How well do first-principles methods describe Yb(CH3ON)2(HCO2)3 (C2)?

Volume
- calculated, r²SCAN: 9.68 Å³/atom
- experiment: 9.70 Å³/atom (293 K, diffraction)